Computed values

Compound & Symmetry & Case & Method & Remark & Result & measured \\
\hline
tetragonal Mn3Ga & - & - & r2SCAN & - & D(E) averaged from about 0.2 eV below to about 0.2 eV above EF 0.538 states/eV per atom; avg. Fermi velocity vF 3.581 10⁵ m/s; degree of spin polarisation around EF -60.12 %; highest spin moment of any atom 3.373 Bohr magnetons & ordered moment 3 μB (powder, for Mn, neutron diffraction) \\
orthorhombic NbTi3C2Si2 & Pmm2 & - & PBEsol & - & D(E) averaged from about 0.2 eV below to about 0.2 eV above EF 0.656 states/eV per atom & - \\
orthorhombic Si2CSn & Pmm2 & at p = 12 GPa & PBEsol & - & D(E) averaged from about 0.2 eV below to about 0.2 eV above EF 0.232 states/eV per atom; avg. Fermi velocity vF 8.929 10⁵ m/s & - \\
TiTaRuCu & F-43m & at 4 GPa & PBE & - & D(E) averaged from about 0.2 eV below to about 0.2 eV above EF 0.783 states/eV per atom; avg. Fermi velocity vF 2.663 10⁵ m/s & - \\
tetragonal Ca2TiTaO6 & P4/mmm & - & PBEsol & - & D(E) averaged from about 0.2 eV below to about 0.2 eV above EF 0.202 states/eV per atom & - \\
fcc Cu & - & - & r2SCAN+SOC & - & D(E) averaged from about 0.2 eV below to about 0.2 eV above EF 0.285 states/eV per atom; avg. Fermi velocity vF 11.40 10⁵ m/s & - \\
hexagonal Cr3Fe3Sn2 & P-6m2 & - & vdW-DF-C09 & - & D(E) averaged from about 0.2 eV below to about 0.2 eV above EF 0.742 states/eV per atom; degree of spin polarisation around EF 16.06 %; highest spin moment of any atom 2.154 Bohr magnetons & - \\
fct FePt & - & - & SCAN & - & D(E) averaged from about 0.2 eV below to about 0.2 eV above EF 0.578 states/eV per atom; avg. Fermi velocity vF 5.696 10⁵ m/s; degree of spin polarisation around EF -51.97 %; highest spin moment of any atom 3.218 Bohr magnetons & ordered moment 2.8 μB (for Fe, by neutron diffraction, on a bulk sample) \\
TaPdGe & P4/nmm & on the lattice of VPdGe & r2SCAN & - & D(E) averaged from about 0.2 eV below to about 0.2 eV above EF 0.544 states/eV per atom & - \\
B2 FeAl & - & -0.8% biaxial strain parallel to (001) & revPBE & - & D(E) averaged from about 0.2 eV below to about 0.2 eV above EF 1.134 states/eV per atom; avg. Fermi velocity vF 2.978 10⁵ m/s; degree of spin polarisation around EF -77.36 %; highest spin moment of any atom 0.754 Bohr magnetons; strain energy 1.249 meV/atom; average in-plane stress (tensile positive) -1.907 GPa & unstrained FeAl (Pm-3m): ordered moment 0 μB (for Fe) \\
trigonal In3NPAs & P3m1 & - & PBEsol & - & D(E) averaged from about 0.2 eV below to about 0.2 eV above EF 0.124 states/eV per atom & - \\
trigonal VMoAs2 & P3m1 & - & PBEsol & - & D(E) averaged from about 0.2 eV below to about 0.2 eV above EF 0.649 states/eV per atom & - \\
tetragonal LaPd2Ge2 & I4/mmm & - & r2SCAN & - & D(E) averaged from about 0.2 eV below to about 0.2 eV above EF 0.501 states/eV per atom & - \\
Ti & Fm-3m & - & r2SCAN & - & D(E) averaged from about 0.2 eV below to about 0.2 eV above EF 1.549 states/eV per atom; avg. Fermi velocity vF 3.520 10⁵ m/s & - \\
FeTaS2Te2 & P-6m2 & - & LDA & - & D(E) averaged from about 0.2 eV below to about 0.2 eV above EF 0.999 states/eV per atom; degree of spin polarisation around EF -8.79 %; highest spin moment of any atom 1.027 Bohr magnetons & - \\
monoclinic PtIr3GeSi3 & Pm & uniaxial ε_[010] = +2.4%, ε⊥ = 0 & PBE & - & D(E) averaged from about 0.2 eV below to about 0.2 eV above EF 0.306 states/eV per atom & - \\
tetragonal In2NP & P4/mmm & - & LDA & - & D(E) averaged from about 0.2 eV below to about 0.2 eV above EF 0.409 states/eV per atom; avg. Fermi velocity vF 5.222 10⁵ m/s & - \\
cubic K2PbIF6 & Fm-3m & - & PBEsol & - & D(E) averaged from about 0.2 eV below to about 0.2 eV above EF 0.769 states/eV per atom & - \\
hcp Ta & P6_3/mmc & - & AM05 & - & D(E) averaged from about 0.2 eV below to about 0.2 eV above EF 1.224 states/eV per atom; avg. Fermi velocity vF 5.203 10⁵ m/s & - \\
trigonal CuGaOSe & P3m1 & - & PBE & - & D(E) averaged from about 0.2 eV below to about 0.2 eV above EF 0.401 states/eV per atom & - \\
GeTe & P63/mmc & - & PBEsol & - & D(E) averaged from about 0.2 eV below to about 0.2 eV above EF 0.161 states/eV per atom; avg. Fermi velocity vF 6.793 10⁵ m/s; G_VRH 30.31 GPa; aggregate Young's modulus Y (VRH) 76.58 GPa; relative total energy (R3m phase taken as zero) 66.52 meV/atom & GeTe (R3m): shear modulus 20 GPa (resonant ultrasound spectroscopy at room temperature), Young's modulus 50.9 GPa (resonant ultrasound spectroscopy at room temperature) \\
cubic YIn3 & Pm-3m & at p = 10 GPa & r2SCAN+SOC & - & D(E) averaged from about 0.2 eV below to about 0.2 eV above EF 0.420 states/eV per atom & - \\
cubic LiLu2Pt & Fm-3m & -0.8% [001] uniaxial strain & PBEsol & - & D(E) averaged from about 0.2 eV below to about 0.2 eV above EF 0.699 states/eV per atom; avg. Fermi velocity vF 3.167 10⁵ m/s; strain energy 0.446 meV/atom; uniaxial tensile stress (negative in compression) -0.834 GPa & - \\
cubic Y3PbC & Pm-3m & - & r2SCAN & - & D(E) averaged from about 0.2 eV below to about 0.2 eV above EF 0.451 states/eV per atom & - \\
orthorhombic Fe2PtCo & Pmmm & - & r2SCAN & - & D(E) averaged from about 0.2 eV below to about 0.2 eV above EF 0.805 states/eV per atom; avg. Fermi velocity vF 3.559 10⁵ m/s; degree of spin polarisation around EF -66.95 %; highest spin moment of any atom 3.017 Bohr magnetons & - \\
hexagonal TcN & P6_3/mmc & - & SCAN & - & D(E) averaged from about 0.2 eV below to about 0.2 eV above EF 0.624 states/eV per atom; avg. Fermi velocity vF 5.569 10⁵ m/s & - \\
tetragonal NiCo2Si3 & P4/mmm & - & PBEsol & - & D(E) averaged from about 0.2 eV below to about 0.2 eV above EF 0.654 states/eV per atom; direction-averaged Drude plasma frequency 4.939 eV; ħω_p,ab 5.372 eV; intraband plasma energy for polarisation parallel to the c axis 3.931 eV; mean ρ0 × λ over crystal directions 8.774 10⁻¹⁶ Ω m²; resistivity–mean free path product in the basal plane 7.292 10⁻¹⁶ Ω m² & - \\
FeNi3Si2 & P-3m1 & - & PBE & - & D(E) averaged from about 0.2 eV below to about 0.2 eV above EF 0.575 states/eV per atom; degree of spin polarisation around EF -4.55 %; highest spin moment of any atom 1.034 Bohr magnetons & - \\
hexagonal Be2TaVC2 & P-6m2 & (10-10) plane strained biaxially by +1.5%, remaining dimensions unchanged & PBE & - & D(E) averaged from about 0.2 eV below to about 0.2 eV above EF 0.524 states/eV per atom; strain energy 6.752 meV/atom; average in-plane stress (tensile positive) 7.980 GPa & - \\
trigonal ZrCrN2 & P-3m1 & - & PW91 & not the ground state & D(E) averaged from about 0.2 eV below to about 0.2 eV above EF 0.329 states/eV per atom; avg. Fermi velocity vF 3.603 10⁵ m/s; degree of spin polarisation around EF 44.26 %; highest spin moment of any atom 2.382 Bohr magnetons & - \\
hexagonal VReS2Te2 & P-6m2 & in the unit cell of MoReS2Te2 & LDA & - & D(E) averaged from about 0.2 eV below to about 0.2 eV above EF 0.691 states/eV per atom & - \\
rhombohedral V3Sb2 & R-3m & (0001) plane strained biaxially by +2%, remaining dimensions unchanged & r2SCAN & - & D(E) averaged from about 0.2 eV below to about 0.2 eV above EF 0.798 states/eV per atom; strain energy 12.57 meV/atom; average in-plane stress (tensile positive) 5.426 GPa & - \\